Calculated properties

When BaIn$_{2}$ [P4/nmm] (uniaxially strained by -4.5% along [110]) is calculated with r2SCAN meta-GGA (remark: doubtful), the strain-induced change in total energy is 15.00 meV atom⁻¹.
We ran r2SCAN+D3(BJ) on 1T-titanium diselenide (at a pressure of 6 GPa) (remark: without LO-TO splitting) and found that its highest Γ-point phonon frequency is 341 1/cm.
Experimentally, unstrained AlHO2 (Pnma) has a volume of 7.38 Å³/atom (diffraction). We ran DFT (PBEsol) on AlHO$_{2}$ [Pa$\bar{3}$] (uniaxially strained by +2.4% along [001]) and found that its average volume per atom is 7 A^3/atom.
We ran DFT (PBEsol) on FeNiO$_{2}$ [P4/mmm] (biaxial ε$_{∥}$ = -1.5%, (001) plane) and found that its DOS near E$_{F}$ (about ±0.2 eV) is 1.020 states/eV per atom, its mean carrier speed at the Fermi energy is 1.911 10⁵ m/s, its DOS spin polarization near E$_{F}$ is -55.43 %, its maximum spin magnetic moment on a single atom is 3.717 Bohr magnetons, its strain-induced change in total energy is 2.670 meV atom⁻¹ and its average in-plane stress (tensile positive) is -3.012 GPa.
When Cu2InScO4 [P-3m1] is calculated with DFT-LDA (remark: doubtful), the hole effective mass (harmonic mean over directions) is 1.087 m_e.
As measured, Co (Fm-3m) has a saturation moment per atom of 1.7 μB (fcc, bulk phase value). When fcc cobalt is calculated with WC, the net spin moment is 1.7 μ_B/atom.
We ran DFT (PBE) on a sheet of InSbSTe2 (on the lattice of BiSbSTe2) (remark: doubtful) and found that its valence band maximum below the vacuum level is 4.9 eV.
When Ba$_{2}$O$_{6}$PbRu [P4/mmm] (uniaxially strained by +2.4% along [100]) is calculated with DFT (PBEsol), the maximum spin magnetic moment on a single atom is 1.883 Bohr magnetons, the strain-induced change in total energy is 4.705 meV atom⁻¹ and the uniaxial normal stress (compression negative) is 4.489 GPa.
As measured, unstrained Y2Si2O7 (C2/m) has a volume of 12.91 Å³/atom (100 K, diffraction). When beta-Y2Si2O7 [C2/m] (+2% uniaxial strain along [001]) is calculated with DFT (PBEsol), the average volume per atom is 13 A^3/atom.
When AlGa$_{2}$In$_{3}$N$_{6}$ [P31m] (uniaxially strained by +1.5% along [0001]) is calculated with mBJ, the computed E$_{gap}$ is 1.5 eV.
When AlAs$_{4}$BGa$_{2}$ [R3m] is calculated with DFT (PBEsol), the formation energy per atom is -0.1 eV atom⁻¹.
When hexagonal tungsten trioxide [P6/mmm] is calculated with DFT (PBE) (remark: doubtful), the hole effective mass (harmonic mean over directions) is 1.927 m_e.
When Al$_{3}$Ru [P$\bar{6}$m2] is calculated with PET-OMat-S (machine-learned potential), the formation energy per atom is -0.2 eV atom⁻¹.
We ran SevenNet-l3i5 (machine-learned potential) on CSi$_{9}$ [Imm2] (+4.5% shear, axes [001] and [010]) and found that its strain-induced change in total energy is 6.925 meV atom⁻¹ and its tangential stress is 2.676 GPa.
We ran HSE06@PBE on Ge$_{3}$MgO$_{4}$ [Amm2] and found that its computed E$_{gap}$ is 2.0 eV.
We ran MACE-MPA-0 (machine-learned potential) on CdHg$_{2}$Se$_{4}$Sn [Pmmm] (biaxial ε$_{∥}$ = -1.5%, (001) plane) and found that its strain-induced change in total energy is 2.635 meV atom⁻¹ and its average in-plane stress (tensile positive) is -1.130 GPa.
When ordered Hf$_{0.25}$Zr$_{0.75}$O$_{2}$ [Amm2] (biaxial ε$_{∥}$ = -3%, (001) plane) is calculated with r2SCAN meta-GGA, the unit-cell edge length a is 3.485 angstrom, the b lattice parameter is 6.968 angstrom, the c lattice constant is 10.59 angstrom, the theoretical density is 7.493 g cm⁻³, the average nearest-neighbor distance ⟨d$_{NN}$⟩ is 2.038 angstrom and the minimum distance from Zr to its nearest neighbors is 2.041 angstrom.
We ran DFT (PBE) on Ti4MoCN4 [Imm2] and found that its longest Mo–neighbour distance in the first coordination sphere is 2.189 angstrom.
We ran r2SCAN meta-GGA on a 2D slab of bismuth tellurochloride (BiTeCl) and found that its valence band maximum below the vacuum level is 6.3 eV.
When TaP2 [C2/m] is calculated with DFT (PBEsol), the formation energy per atom is -0.8 eV atom⁻¹.
When CNTaV [R3m] is calculated with DFT (PBE), the DOS near E$_{F}$ (about ±0.2 eV) is 0.427 states/eV per atom and the mean carrier speed at the Fermi energy is 4.671 10⁵ m/s.
We ran PET-MAD-S 1.6 (machine-learned potential) on SeTe$_{2}$Zn$_{3}$ [P3m1] (remark: without LO-TO splitting) and found that its highest Γ-point phonon frequency is 214 1/cm.
When ordered GeSe$_{0.75}$Te$_{0.25}$ [P4mm] is calculated with r2SCAN meta-GGA, the electron effective mass is 0.18 m_e.
When Ge$_{4}$PbSi$_{3}$ [P3m1] is calculated with rSCAN, the DOS near E$_{F}$ (about ±0.2 eV) is 0.133 states/eV per atom.